Simulation summary

Compound & Space group & Case & Method & Remark & Result & measured \\
\hline
scheelite-type CaMoO4 & I41/a & at 4 GPa & r2SCAN meta-GGA & - & calculated E$_{g}$^dir 3.748 eV & CaMoO4 (I41/a) at ambient pressure: band gap = 4.76 eV (single crystal, optical absorption edge) \\
TaIrCo$_{4}$ & F$\bar{4}$3m, cubic & -0.75% isotropic strain within the (001) plane & HISS & doubtful: the cells may be in different spin or electronic states, so their differences needn't come from the stated change & net magnetic moment μ 1.3 Bohr magnetons per atom & - \\
NaTiPO$_{5}$ & C2/c, monoclinic & - & HSE06 hybrid DFT & - & cell volume per atom 11 Å³/atom & - \\
gamma-Ba$_{4}$Ta$_{2}$O$_{9}$ & P6$_{3}$/m, hexagonal & ε_[1$\bar{1}$00] = +1.2%, uniaxial & GGA-PBEsol & - & calculated energy band gap 4.1 eV & - \\